Simulation summary

Within rVV10, Hf2TaSe2Te4 [P3m1, no. 156] is found to have a volume of 28.2 Å³/atom. CsCl-type PdAl was studied in HSE06, where its density of states within about 0.2 eV of the Fermi level equals 0.241 states/eV per atom and its mean Fermi velocity equals 13.63 10⁵ m/s. Rb2SrPb2Se4 (rubidium strontium lead selenide) [C2/m, no. 12] was studied in r2SCAN0, where its calculated smallest direct gap equals 2.462 eV. CuNb2S5O [P1, no. 1] was studied in PBEsol, where its volume equals 20.6 Å³/atom. Ba3Bi2O8 (barium bismuth oxide) [R-3m, no. 166] was studied in LDA (remark: doubtful: it includes the strain energy of another functional's geometry), where its energy of formation equals -2.01 eV/atom. AlBAs2 [P-4m2] (+0.5% biaxial strain in the (001) plane) was studied in r²SCAN, where its strain normal to the (001) plane equals -0.311 %. Within HSE06, Hf2ZrTiO8 (hafnium zirconium titanium oxide) [Cmm2, no. 35] (biaxially strained by -1.2% in the (001) plane) is found to have a calculated band gap of 4.36 eV. In the lab, W2C (phase not stated) shows a resistivity of 76 μΩ cm. W2C (tungsten carbide) [R-3m, no. 166] was studied in r²SCAN, where its phonon-limited resistivity at 300 K equals 14.1 μΩ cm. SrPtGeSi2 [Fmm2, no. 42] was studied in HSE06, where its density of states within about 0.4 eV of the Fermi level equals 0.261 states/eV per atom and its highest zone-centre vibration of the computed cell equals 410.1 cm⁻¹. Within r2SCAN+SOC, L21 GdCu2In is found to have a density of states within about 0.2 eV of the Fermi level of 0.333 states/eV per atom, a largest spin moment on one atom of 6.815 μB and a largest orbital moment on one atom, in size of 0.009 μB. Within HSE12s, the Hf-Au-Al compound HfAuAl [F-43m, no. 216] is found to have a calculated band gap of 0.80 eV. the Y-In-Ga compound YInGa [P3m1, no. 156] was studied in PBEsol, where its density of states within about 0.2 eV of the Fermi level equals 0.401 states/eV per atom, its mean Fermi velocity equals 6.331 10⁵ m/s, its shear modulus (Hill average) equals 34.17 GPa, its Young's modulus (Hill average) equals 87.15 GPa, its elastic constant C11 equals 131.6 GPa and its elastic constant C12 equals 45.27 GPa. Within PET-OMAD-S (machine-learned potential), ordered Sc0.5Al0.5N [R-3m, no. 166] is found to have a volume of 9.7 Å³/atom. GaTaO4 (gallium tantalum oxide) [Cmmm, no. 65] was studied in SevenNet-l3i5 (machine-learned potential) (remark: without LO-TO splitting), where its top optical phonon equals 775 cm-1. MoGeO2 [C2/m, no. 12] (biaxially strained by -1% in the (010) plane) was studied in r²SCAN, where its lowest optical phonon at the zone centre (negative if imaginary) equals 78.88 cm⁻¹. NbN (niobium nitride) [Pm-3m, no. 221] was studied in AM05, where its density of states within about 0.4 eV of the Fermi level equals 0.708 states/eV per atom. In experiments on Cu3SbS4 (I-42m), the volume is 19.49 Å³/atom (diffraction). Within r²SCAN, Cu3SbS4 [P-43m, no. 215] is found to have a volume of 19.4 Å³/atom. TiRh2In [P4/mmm] was studied in r²SCAN, where its energy of formation equals -0.74 eV/atom. the Zr-Ti-Au compound ZrTiAu [Imma, no. 74] was studied in PBEsol, where its bulk modulus equals 144 GPa. Within PBEsol, Sc2N (scandium nitride) [P63mc, no. 186] (biaxially strained by +3.6% in the (11-20) plane) is found to have a density of states within about 0.2 eV of the Fermi level of 0.925 states/eV per atom, an energy relative to the unstrained cell of 27.16 meV/atom and a mean in-plane stress, positive in tension of 7.131 GPa. Within r²SCAN, ordered Ga0.25Al0.75N [C2/m, no. 12] (biaxially strained by -3% in the (001) plane) is found to have a volume of 8.2 Å³/atom. Sr3ZnGa3Si2 (strontium zinc gallium silicide) [P-62m, no. 189] was studied in PBEsol+D3(BJ), where its energy of formation equals -0.41 eV/atom. SnTe [Pnma] (-3% biaxial strain in the (100) plane) was studied in r2SCAN+rVV10, where its lowest optical phonon at the zone centre (negative if imaginary) equals 20.07 cm⁻¹. Within DD-r2SCANH, Sc2AlN3 [C2/m] (+2.25% shear strain between [010] and [100]) is found to have a calculated band gap of 1.52 eV.